| Formula | Symmetry | System | Method | Remark | Result | experimental value |
|---|---|---|---|---|---|---|
| Zn2SSe | R3m | - | HSE06@PBE | - | calculated bandgap 2.38 eV | - |
| monoclinic Pb₃Sn₂S₂Se₃ | Cm | Pb-site Bi (site 1 of 3), 1/9 substitution | PET-MAD-S 1.6 (machine-learned potential) | - | energy of substitution 0.86 eV | - |
| monoclinic SnPtTe₄ (tin platinum telluride) | C2/m | (100)-oriented surface, d_slab = 10.9 Å | DFT-r2SCAN | doubtful: it includes the strain energy of another functional's geometry | surface energy 0.01 J/m² | - |
| rhombohedral NaInSe₂ (sodium indium selenide) | R-3m | In-site Ti, 14.3% Ti doping | DFT (LDA) | - | maximum atom-resolved spin moment 0.660 Bohr magnetons | - |
| rhombohedral CdSnPBi(11-20) surface | R3m | d_slab = 4.5 Å | DFT-PBE | - | surface energy 0.33 J/m² | - |
| hexagonal Ti₃Cr₂MoN₆ (titanium chromium molybdenum nitride) | P-6 | - | PET-OMat-S (machine-learned potential) | - | E_form -0.87 eV per atom | - |
| B1 PbS(110) surface | - | d_slab = 10.4 Å | DFT-PBEsol | - | mean nearest-neighbour distance 2.831 Å; slab thickness between the outermost nuclei 8.133 Å; closest atom–atom distance 2.797 Å | - |
| orthorhombic CdAs (cadmium arsenide) | Pbca | (010)-oriented surface, d_slab = 7.8 Å | rev-vdW-DF2 | doubtful: it includes the strain energy of another functional's geometry | surface energy 0.61 J/m² | - |
| WMo3S8 | P-6m2 | Re substituting for Mo (site 2 of 2), 1 in 12 | PBE+D3(BJ) | doubtful | total magnetic moment per cell 0.500 Bohr magnetons; maximum atom-resolved spin moment 0.159 Bohr magnetons | - |
| trigonal Pb₃Ge₂Si | P3m1 | neutral Pb monovacancy (next to 4 Ge), 24-atom host supercell | DFT-PBE | - | density of states within about 0.4 eV of the Fermi energy 0.317 states/eV per atom | - |
| orthorhombic Bi₂Se₃ (bismuth selenide) | Pnma | - | DFT-PBEsol | - | cell length a 11.71 Å; cell length b 4.106 Å; cell length c 11.40 Å; volumetric mass density 7.934 g/cm^3; mean nearest-neighbour distance 2.797 Å; closest atom–atom distance 2.746 Å | a = 11.83, b = 4.09, c = 11.62 Å (diffraction, on the paper's own axes); Bi2Se3 (R-3m): density 7.67 g/cm³ |
| LaPt5 | P6/mmm | neutral Pt interstitial, 36-atom cell, La-rich | DFT-r2SCAN | doubtful | formation energy 2.37 eV | - |
| Sr2TiSnO6 | I4/m | neutral Sr vacancy, 30-atom cell | r2SCAN+D3(BJ) | - | maximum atom-resolved spin moment 0.155 Bohr magnetons | - |
| Sc4AlInN6 | Cmmm | - | vdW-DF-cx | doubtful | average electron effective mass 0.25 m0 | - |
| orthorhombic PdNiGe₂ (palladium nickel germanide) | Pmn2₁ | (100)-oriented surface, d_slab = 7.0 Å | DFT-PBEsol | - | density of states within about 0.2 eV of the Fermi energy 0.419 states/eV per atom | - |
| Ti5NbRu6 | I4/mmm | neutral Ti vacancy (site 2 of 3), 24-atom cell, from the pure elements | DFT-PBEsol | - | formation energy 3.55 eV | - |